Simulation summary

At the DFT-PBE level, Nb2AlC MAX phase (space group P63/mmc) (at 6 GPa) shows a lattice parameter a of 3.083 angstrom, a c-axis length of 13.80 angstrom, a ρ_calc of 6.572 g cm⁻³, a mean nearest-neighbour distance of 2.337 angstrom, a min. C–1NN distance of 2.172 angstrom and a distance from C to its farthest first-shell neighbor of 2.172 angstrom. Measurements on Nb2AlC (P63/mmc) at ambient pressure find a = 3.107, c = 13.888 Å (X-ray diffraction) and a density of 6.44 g/cm³ (ceramic).
According to DFT (r2SCAN), SiC (space group Pmm2) (+2.4% equibiaxial strain in (010)) has a lattice parameter a of 2.965 angstrom, a b-axis length of 6.638 angstrom, a c-axis length of 4.464 angstrom, a ρ_calc of 3.031 g cm⁻³, a mean nearest-neighbour distance of 1.836 angstrom and a min. C–1NN distance of 1.608 angstrom. Measurements on unstrained SiC (phase not stated) find a density of 3.22 g/cm³ (true density).